Simulation summary

Heusler Pd2ZrAl by r²SCAN-L => formation energy -0.76 eV/atom
inyoite (CaB3O3(OH)5·4H2O) by vdW-DF-cx (remark: it relaxed far from the starting structure) => formation energy -1.59 eV/atom
SrBi2Nb2O9 (space group Cmc21) by vdW-DF-cx => formation energy -2.41 eV/atom
orthorhombic CeRhAs (space group Pnma) by SCAN => formation energy -1.26 eV/atom
α-FeP4 (space group P21/c) by r²SCAN+D3 => formation energy -0.39 eV/atom
L12 CrPt3 (space group Pm-3m) by HSE06, corrected for spin-orbit coupling => formation energy -0.32 eV/atom
Na2Ga2GeS6 (space group Fdd2) by B3LYP => formation energy -0.97 eV/atom
rock-salt AgBr (space group Fm-3m) by revTPSS => formation energy -0.23 eV/atom [experimental value: formation enthalpy = -99.5 kJ/mol (cubic, 293 K)]
lithiophilite (LiMnPO4) by r²SCAN+rVV10 => formation energy -2.47 eV/atom
CaIrO3 (space group Cmcm) by LAK => formation energy -1.97 eV/atom
LiSrAl3N4 (space group P-1) by rev-vdW-DF2 => formation energy -1.32 eV/atom
L12 Pd3Pb by DFT (PBEsol) => formation energy -0.30 eV/atom [experimental value: formation enthalpy = -118 kJ/mol (give or take 0.032, by direct synthesis calorimetry)]